- orthorhombic Mg2BaSeS2 (space group Immm): DFT (r2SCAN) max. Γ phonon freq. (computed cell) 320.4 cm^-1, ΔH_mix relative to BaMg2S3 (Immm) and BaMg2Se3 (Immm) -9.199 meV/atom
- rhombohedral BaPdInSn intermetallic (space group R3m): hybrid DFT (HSE06) near-Fermi-level density of states (DOS, window half-width ≈ 0.2 eV) 0.442 states/eV per atom, average Fermi velocity 6.072 10⁵ m/s
- Sr2PtAl (space group Amm2): DFT-PBEsol ρ_calc 5.711 g cm⁻³, average nearest-neighbor distance 2.853 angstrom, lattice constant a 4.313 angstrom, b 4.704 angstrom, lattice constant c 11.39 angstrom, average of the 7 shortest interatomic distances from the Sr site 3.343 angstrom
- orthorhombic MnEuSbF (space group Pmmn), P = 3 GPa: DFT (r2SCAN) (remark: without LO-TO splitting) highest-frequency Γ mode without LO–TO splitting 274 cm^-1
- orthorhombic tungsten titanium molybdenum carbide WTiMo2C4 (space group Pmm2): DFT (r2SCAN) lattice constant a 2.802 angstrom, b 2.936 angstrom, lattice constant c 10.18 angstrom, ρ_calc 9.354 g cm⁻³, average nearest-neighbor distance 2.182 angstrom
- white P (space group P-1): PET-MAD-S 1.6+D3(BJ) (machine-learned potential) cell volume per atom 25.8 Å3/atom; vs experiment: volume 26.47 Å³/atom (158 K, diffraction)
- ZrTi2O (space group Cmmm): DFT-PBEsol λ_e-ph 0.355, electronic MFP λ_e (T = 300 K) 5.378 nm
- tetragonal lanthanum indium oxide La4In2O (space group I4/mmm): hybrid DFT (HSE06) bulk elastic modulus 57 GPa
- rhombohedral AlCsC2O6 (space group R-3): SevenNet-0 (machine-learned potential) enthalpy of formation -1.97 eV atom⁻¹
- tetragonal hafnium tin oxide HfSnO4 (space group I41/amd): DFT-PBEsol (remark: doubtful: the cell is unstable against strain in DFT) C11 307.3 GPa, C12 102.3 GPa, C13 131.1 GPa, C33 422.1 GPa, C44 59.63 GPa
- NbTiMo4 (space group Cmmm): SevenNet-l3i5 (machine-learned potential) arithmetic mean of the Voigt and Reuss shear moduli 41.96 GPa, VRH Young's modulus 118.0 GPa, isotropic Poisson ratio (VRH) 0.407, longitudinal sound speed in the polycrystalline material 5.474 km s⁻¹, speed of sound (shear waves, polycrystal) 2.172 km s⁻¹, elastic-constant Debye temperature T_D 288.9 K
- orthorhombic calcium magnesium bismuth arsenide Ca2MgBiAs (space group Cmc21): rev-vdW-DF2 (remark: doubtful: it includes the strain energy of another functional's geometry) enthalpy of formation -0.93 eV atom⁻¹
- tetragonal oxygen (space group P42/mnm), P = 1.5 GPa: r²SCAN+SOC largest atomic spin magnetic moment 0.830 μB, maximum absolute local orbital moment 0.001 μB
- cubic YK2O6Cl (space group Fm-3m): vdW-DF-cx lowest q = 0 optical phonon frequency ν_opt (minus sign if imaginary) 152.1 cm^-1
- RbKLiAs (space group P21/m): DFT-PBEsol (remark: doubtful) relative permittivity ε_r (electronic contribution, averaged over directions) 6.540, polarization-averaged long-wavelength refractive index 2.557
- MgCdHgSe3 (space group Cm): HSEsol calculated energy gap 1.41 eV